formula	symmetry	system	method	remark	calculated band gap [eV]	experiment
wurtzite copper iodide	-	+3% uniaxial strain along [0001], other dimensions held	GFN1-xTB (tight binding)	-	2.6	unstrained CuI (sphalerite, F-43m): band gap 3.06 eV (298 K)
manganese bromide	C2/m	+1.6% biaxial strain in the (001) plane	HSEsol	-	4.4	MnBr2 (P-3m1): band gap 4.4 eV (film, 1 layer, 1.7 K, scanning tunnelling spectroscopy)
Pb3Hf2TiO9	P4/mmm	at 8 GPa	MS2	-	1.9	-
high tridymite (silica)	-	+2% biaxial strain in the (0001) plane	HSE06@PBE	-	7.0	unstrained SiO2 (phase not stated): band gap 9.0 eV (300 K)
Zn3Sb2O8	P21/c	-	PBE0@PBE	-	3.5	-
antimony(III) telluride	R-3m	+1% biaxial strain in the (0001) plane	HSE06+D3(BJ)	doubtful: the step to a band edge, which was taken from another method's bands, may not hold here	0.0	unstrained Sb2Te3 (rhombohedral tetradymite-type, R-3m): band gap 0.24 eV (300 K, tunnelling spectroscopy)
WMoTe4	P-6m2	+3% biaxial strain in the (0001) plane	WC	-	0.5	-
SnGe3O8	P2	+2% uniaxial strain along [001]	GW (G0W0 from PBEsol)	-	3.1	-
GeSi2N4	Cc	-1% biaxial strain in the (001) plane	GFN1-xTB (tight binding)	-	3.7	-
LaZnSn	Ima2	-	WC	-	0.0	-
cubic BaZrO3	Pm-3m	+1.5% biaxial strain in the (001) plane	PBE0	-	5.3	unstrained BaZrO3 (perovskite, Pm-3m): band gap 5.0 eV (powder, optical spectroscopy)
GeZrO4	P21/m	+2% uniaxial strain along [010]	GGA-PBE	-	3.7	-
InGaO3	Cm	+2% uniaxial strain along [001]	PBE0@PBE	-	3.4	unstrained InGaO3 (β-Ga2O3 type, C2/m): band gap 3.3 eV (approximate)
wurtzite InP	P63mc	-	PBE+D3(BJ)	-	0.7	InP (P63mc): band gap 1.42 eV (nanostructure, 300 K, photoluminescence)
Zn3HgTe4	Amm2	Imm2 order	PW91	-	0.6	-
Rb2ClBr	P4/mmm	-1.5% biaxial strain in the (001) plane	GW (G0W0 from PBE)	-	6.5	-
trigonal GST	-	-	PBE0@PBE	doubtful: the k-points may have missed a band edge, or a crossing of bands	1.0	optical gap 0.5 eV (hexagonal)
Pb2HfTiO6	P4/mmm	-	r2SCAN+rVV10	-	2.0	-
In4TeSe2S	P3m1	-	GW (G0W0 from PBEsol)	-	0.7	-
Ba2HfZrO6	Fm-3m	on the lattice of Ba2ZrTiO6	revPBE	-	3.7	-
B20 cobalt monosilicide	-	+1.2% biaxial strain in the (001) plane	DFT-LDA	-	0.0	-
antifluorite potassium selenide	-	-	LDA (VWN)	-	1.9	-
Al2InGaTeSe3	-	2D slab, -1% biaxial strain in its plane	PBE0@PBE	-	3.1	-
Al2CO	P-6m2	-	r²SCAN	-	2.5	-
Li4H3O3Br	P21/m	-	HSE06@PBE	-	6.1	-
AlN	F-43m	-1% biaxial strain in the (111) plane	PW91	-	3.3	unstrained AlN (zincblende, F-43m): band gap 5.4 eV (298 K)
CdPb5O6	-	sheet, -0.5% uniaxial strain in its plane, at right angles to a shortest lattice vector	HSE06@PBE	-	3.3	-
Ba2BiTaO6	R-3	-2% biaxial strain in the (0001) plane	HSE	-	3.6	Ba2BiTaO6 (R-3): band gap 3.2 eV (film, 40 nm, optical absorption)
NaRb3H4	Fmm2	-	HSE06@PBE	-	3.6	-
NiAl2	P-3m1	-	rev-vdW-DF2	-	0.0	-
NbZrTaSe6	P3m1	-	GGA-PBE	-	0.0	-
Zr2NbC3	P-3m1	-	DFT-LDA	-	0.0	-